{"formula": "NiAs-type palladium antimonide", "case": "started as P63/mmc", "xc": "DFT (r2SCAN)", "volume [Å^3/atom]": 20.6, "observed": "volume = 20.10 Å³/atom (diffraction)"}
{"formula": "Na2LiNbO4", "sg": "P-6m2", "xc": "DFT (PBE)", "heat of formation [eV/atom]": -1.87}
{"formula": "TaMo5", "sg": "Cmmm", "case": "-1% biaxial strain in the (001) plane", "xc": "EAM (force field)", "volume [Å^3/atom]": 15.8}
{"formula": "HfNbO4", "sg": "P2_12_12", "xc": "DFT (PBEsol)", "DOS near E_F (about ±0.4 eV) [states/eV per atom]": 0.484}
{"formula": "Rb2PdTe2", "sg": "Immm", "xc": "DFT (LDA)", "lattice parameter a [angstrom]": 3.965, "b-axis lattice constant [angstrom]": 7.834, "unit-cell edge length c [angstrom]": 10.43, "density [g/cc]": 5.461, "average distance from each atom to its closest neighbor [angstrom]": 2.995, "shortest Pd–neighbor distance in the first coordination shell [angstrom]": 2.610}
{"formula": "Ba2ZrPbO6", "sg": "Fm-3m", "case": "-1.5% biaxial strain in the (111) plane", "xc": "PBE0@PBE", "computed minimum direct band gap [eV]": 4.909}
{"formula": "CaTiAsCl", "sg": "Pmm2", "xc": "DFT (PBE)", "remark": "doubtful: the run may have ended in a false, metastable or unconverged electronic or spin state", "DOS near E_F (about ±0.2 eV) [states/eV per atom]": 1.067, "mean Fermi speed [10⁵ m/s]": 1.980, "maximum atom-resolved spin moment [μ_B]": 0.000}
{"formula": "TiMn2 Laves phase", "case": "-2.25% biaxial strain in the (0001) plane", "xc": "PET-OMat-S (machine-learned potential)", "volume [Å^3/atom]": 12.3, "observed": "unstrained TiMn2 (P63/mmc): volume = 13.27 Å³/atom (diffraction)"}
{"formula": "tistarite (titanium(III) oxide)", "case": "+0.5% biaxial strain in the (10-10) plane", "xc": "MACE-MPA-0 (machine-learned potential)", "strain energy per atom [meV/atom]": 0.335, "mean biaxial stress (tension positive) [GPa]": 1.030}
{"formula": "Hf2Zr2Ni2In5", "sg": "P2/m", "xc": "DFT (PBE)", "volume [Å^3/atom]": 20.4}
{"formula": "rock-salt ZnO", "sg": "Fm-3m", "case": "-0.8% biaxial strain in the (001) plane", "xc": "DFT (PBEsol)", "computed electronic band gap [eV]": 0.79, "observed": "unstrained ZnO (phase not stated): band gap = 3.2 eV (near room temperature)"}
{"formula": "HfMoSi", "sg": "F-43m", "xc": "DFT (LDA)", "DOS near E_F (about ±0.2 eV) [states/eV per atom]": 0.794, "mean Fermi speed [10⁵ m/s]": 2.475}
{"formula": "Zn4GeSi3Sb8", "sg": "P-4", "xc": "MACE-MPA-0+D3(BJ) (machine-learned potential)", "remark": "without LO-TO splitting", "highest optical phonon frequency at Γ [cm⁻¹]": 333}
{"formula": "K3Cu3As2", "sg": "R-3m", "case": "-1.5% biaxial strain in the (0001) plane", "xc": "DFT (PBE)", "remark": "doubtful", "electron effective mass [m0]": 0.37}
{"formula": "ScLuBiAlO6", "sg": "R3", "xc": "DFT (PBE)", "hole effective mass (harmonic mean over directions) [m0]": 4.142}
{"formula": "GeSi9", "sg": "Cm", "xc": "PET-MAD-S 1.6 (machine-learned potential)", "θ_D from elastic constants [K]": 547.2}
{"formula": "rutile titanium dioxide", "sg": "P4_2/mnm", "xc": "PBE0", "computed minimum direct band gap [eV]": 4.018, "observed": "smallest direct gap = 3.2 eV (rutile)"}
{"formula": "copper antimony ditelluride", "sg": "R-3m", "xc": "r2SCAN+SOC", "DOS near E_F (about ±0.2 eV) [states/eV per atom]": 0.321, "mean Fermi speed [10⁵ m/s]": 7.701}
{"formula": "Ti2CN", "sg": "Cmmm", "case": "+1.5% shear strain between [100] and [010]", "xc": "DFT (PBE)", "DOS near E_F (about ±0.4 eV) [states/eV per atom]": 0.312, "strain energy per atom [meV/atom]": 1.468, "shear stress [GPa]": 3.153}
{"formula": "CuAlO2", "sg": "R3m", "xc": "MACE-MPA-0 (machine-learned potential)", "volume [Å^3/atom]": 11.6, "observed": "CuAlO2 (R-3m): volume = 10.04 Å³/atom (diffraction)"}
{"formula": "rock-salt lanthanum monosulfide", "sg": "Fm-3m", "xc": "AM05", "elastic stiffness coefficient c44 [GPa]": 24.01, "Poisson's ratio (Hill)": 0.288, "polycrystalline longitudinal sound velocity [km/s]": 5.009, "v_t (polycrystal) [km/s]": 2.732, "θ_D from elastic constants [K]": 312.4, "observed": "Debye temperature = 276 K (calorimetric, low-temperature specific heat)"}
{"formula": "2H-germanium", "case": "-2.25% uniaxial strain along [11-20]", "xc": "DFT (PBEsol)", "mean transverse normal strain [%]": 0.347}
{"formula": "Au2WS4", "sg": "P-42m", "case": "+1.5% uniaxial strain along [110]", "xc": "PBE0@PBE", "computed electronic band gap [eV]": 1.98}
{"formula": "zinc-blende ZnSe", "sg": "F-43m", "case": "-1.5% biaxial strain in the (001) plane", "xc": "HSE06@PBE", "computed minimum direct band gap [eV]": 2.404, "observed": "unstrained ZnSe (sphalerite, F-43m): band gap = 2.58 eV (at Γ)"}
{"formula": "MoTaC2", "sg": "P-3m1", "xc": "DFT (PBEsol)", "DOS near E_F (about ±0.2 eV) [states/eV per atom]": 0.567, "mean Fermi speed [10⁵ m/s]": 3.918, "polarization-averaged intraband plasma energy [eV]": 4.965, "Drude plasma frequency for light polarized in the basal plane [eV]": 5.041, "bare c-axis plasma frequency ω_p,c [eV]": 4.810, "ρ × λ (directional average) [10⁻¹⁶ Ω m²]": 8.936}
{"formula": "ordered Mg0.4Zn0.6O", "sg": "R3m", "xc": "vdW-DF2", "computed minimum direct band gap [eV]": 1.487, "observed": "Mg0.4Zn0.6O (alloy, wurtzite, P63mc): optical gap = 4.35 eV (film, 298 K, direct-gap plot, excitonic edge, barrier layer, optical transmittance)"}
{"formula": "zinc-blende indium phosphide", "sg": "F-43m", "xc": "DFT (PBEsol)", "volume [Å^3/atom]": 25.4, "observed": "volume = 25.27 Å³/atom (diffraction)"}
{"formula": "La2ScFeO6", "sg": "Pm", "xc": "DFT (PBEsol)", "density [g/cc]": 5.278, "average distance from each atom to its closest neighbor [angstrom]": 2.038, "lattice parameter a [angstrom]": 5.869, "b-axis lattice constant [angstrom]": 3.998, "unit-cell edge length c [angstrom]": 6.648, "β (conventional cell) [°]": 106.8}
{"formula": "InGa3Se3S", "sg": "P3m1", "xc": "vdW-DF", "hole effective mass (harmonic mean over directions) [m0]": 0.248}
{"formula": "Na3Ag3O2I2", "sg": "P-4m2", "case": "+2% biaxial strain in the (001) plane", "xc": "DFT (PBEsol)", "strain energy per atom [meV/atom]": 2.396, "mean biaxial stress (tension positive) [GPa]": 1.061}
{"formula": "CuAu-ordered Ga0.5Al0.5As", "sg": "P-4m2", "case": "+2% uniaxial strain along [001], other dimensions held", "xc": "PET-OMat-S (machine-learned potential)", "strain energy per atom [meV/atom]": 2.832, "applied uniaxial stress (σ > 0 for tension) [GPa]": 1.943}
{"formula": "fcc gold", "xc": "optB88-vdW", "elastic stiffness coefficient c44 [GPa]": 39.80, "Poisson's ratio (Hill)": 0.422, "polycrystalline longitudinal sound velocity [km/s]": 3.166, "v_t (polycrystal) [km/s]": 1.165, "θ_D from elastic constants [K]": 149.5, "observed": "C44 = 42 GPa (cubic, single crystal, 296.5 K), Poisson's ratio = 0.42 (hard drawn), longitudinal speed of sound = 3240 m/s (293 K, hard-drawn), transverse speed of sound = 1.2 km/s (approximate), Debye temperature = 162 K (calorimetric, limit T to 0 K)"}